DFT results

Within r2SCAN+rVV10, Ca2Bi2TeCl5 (P-3m1, No. 164) is found to have a calculated band gap of 0.35 eV.

Within a study of an altermagnet's splitting in HSE06 (with r2SCAN's k-mesh correction), Mn2OSe (P-4m2) is found to have a mean altermagnetic splitting in HSE06 of 0.463 eV.

Within r²SCAN, Cs2NbSn5 (Cmcm, No. 63) is found to have a net magnetic moment of 0.00 μB per atom.

MgMnFeOsO6 (R3, No. 146) was studied in r2SCAN with spin-orbit coupling in second variation, where its orbital moment of the most magnetic atom in r2SCAN equals 0.016 μB.

BaAuTl3 (I4mm, No. 107) was studied in GGA-PBE, where its net magnetic moment equals 0.00 μB per atom.

SmCd2Ga2 (Pmma) was studied in the Hubbard-I limit (on PBEsol, with multiplets scaled to measurement), where its height of the empty 4f level above the Fermi level equals 0.83 eV and its valence of the lanthanide in the Hubbard-I limit equals 3.

Within HSE, RbGaS3 (P21/c, No. 14) is found to have a calculated band gap of 3.54 eV.

MgP2H4 (I-4m2, No. 119) was studied in r²SCAN, where its calculated band gap equals 3.66 eV.

Within r2SCAN+rVV10, lutetium oxybromide (LuOBr) (P4/nmm, No. 129) is found to have a density of 7.74 g/cm³, an energy above competing phases of 13 meV/atom and a cohesive energy of 6.15 eV/atom.

Within rev-vdW-DF2, rucklidgeite (PbBi2Te4) (R-3m) is found to have a volume of 34.5 Å³ per atom.

Within GGA-PBE, Ta2WCo2B4 (C2/m, No. 12) is found to have a volume of 10.2 Å³ per atom.

RbPt2HgTl (I-4m2) was studied in r²SCAN, where its bulk modulus equals 66 GPa.

Within r²SCAN, GdPd6Tl (Fm-3m, No. 225) is found to have a density of 12.25 g/cm³, an energy above competing phases of 19 meV/atom, a cohesive energy of 4.37 eV/atom and a states at Fermi level of 0.37 per eV per atom.

Within HSE06+D3, TaBS (P-3m1) is found to have a volume of 13.2 Å³ per atom.

Within r2SCAN+U, Al3BO6 (Pmn21) is found to have a volume of 8.4 Å³ per atom.

Within r2SCAN+rVV10, BaMn2As2 (P-3m1) is found to have a formation energy of -0.91 eV per atom.

Within r2SCAN+U, Mn3O5 (C2/c, No. 15) is found to have a net magnetic moment of 1.38 μB per atom.

LiV2F6 (P312, No. 149) was studied in r2SCAN+U, where its volume equals 10.8 Å³ per atom.

NiCo2FeSe8 (P-1) (double counting: fixed, kelvin: 600) was studied in PBEsol+DMFT at 600 K with a fixed double counting, paramagnetic, where its paramagnet's gap by DMFT equals 0.0 eV, its mass enhancement by DMFT equals 2.1, its electronic heat capacity coefficient γ by DMFT, per formula unit equals 49.7 mJ/(mol K²), its paramagnet's largest lasting local moment along one axis by DMFT equals 0.7 μB and its largest instantaneous local moment along one axis by DMFT equals 1.63 μB.

Within r2SCAN+rVV10, H4P3O3Cl7 (P1, No. 1) is found to have a volume of 19.9 Å³ per atom.

Within r²SCAN, Cu3MnCr4O12 (Im-3) is found to have a volume of 9.3 Å³ per atom.

Within GGA-PBE, MnHg (Pnma) is found to have a largest atomic moment of 3.82 μB, a magnetisation of 0.00 T, a size of the spin polarisation at Fermi level of 0.0 % and a lead of parallel spins over the best other order of -110 meV per magnetic atom. Experiment gives MnHg (Pm-3m) an ordered moment of 3.9 μB (for Mn, neutron diffraction).

Within optB86b-vdW, NaSnN (P63mc, No. 186) is found to have a net magnetic moment of 0.00 μB per atom.

Within HSE, BaAuBi (F-43m, No. 216) is found to have a calculated band gap of 0.00 eV.